In the lab, unstrained Nb2O5 (C2/c) shows a volume of 11.91 Å³/atom (diffraction). DFT (PBEsol) gives Nb2O5 in #65 (+1.6% [100] uniaxial strain) a volume per atom of 13.8 Å³ per atom.

DFT (PBE) predicts that Sn2Si5Ge7 in #44 (Imm2 chemical order, 43% hetero-pairs) has a computed energy band gap of 0.33 eV.

DFT (PBEsol) predicts that Cd3HgS2Se2 in #25 (remark: without LO-TO splitting) has a highest phonon wavenumber at q = 0 (without LO–TO splitting) of 270 1/cm.

DFT (PBEsol) gives Li3Fe3PtO8 in #166 (remark: not the ground state) a net magnetization of 0.96 μB per atom.

As measured, HfO2 (phase not stated) has a band gap of 5.6 eV (approximate, gate dielectric). HSE06@PBE gives t-HfO2 (under biaxial strain of -1.2% in the (001) plane) a computed energy band gap of 6.31 eV.

WC predicts that Nb2WMo in #25 (P = 8 GPa) has a volume per atom of 16.0 Å³ per atom.

PET-OMAD-S (machine-learned potential) predicts that PtAu in #123 has a ΔHf of 0.07 eV per atom.

DFT (PBE) predicts that Ga3AlO6 in #8 has a shortest center-to-vertex distance in the Ga coordination polyhedron of 1.855 Å and a longest Ga–X distance (X = first-shell neighbor) of 2.097 Å.

PET-MAD-S 1.6 (machine-learned potential) gives NaPbSi in #194 a bulk modulus B of 39 GPa.

SevenNet-l3i5 (machine-learned potential) predicts that CsAlHf2S5O in Amm2 has a bulk modulus B of 61 GPa.

DFT-LDA gives CdHgSe2 in #160 a ΔHf of -0.37 eV per atom.

DFT (PBEsol) predicts that ZrSiS in #129 (under biaxial strain of -2.4% in the (001) plane) has a strain perpendicular to the (001) plane of 1.850 %.

DFT (PBEsol) gives SnSi3Se8 in #47 a density of states within about 0.4 eV of the Fermi energy of 0.328 states/eV per atom.

PET-OMat-S (machine-learned potential) gives RhPt2 in P-3m1 a volume per atom of 15.1 Å³ per atom.

SCAN gives La3Si2 in #127 (under biaxial strain of -0.8% in the (001) plane) a density of states within about 0.2 eV of the Fermi energy of 0.987 states/eV per atom.

DFT-LDA gives ZrTiO4 in #119 a harmonic mean of the directional hole effective masses of 2.546 m_0.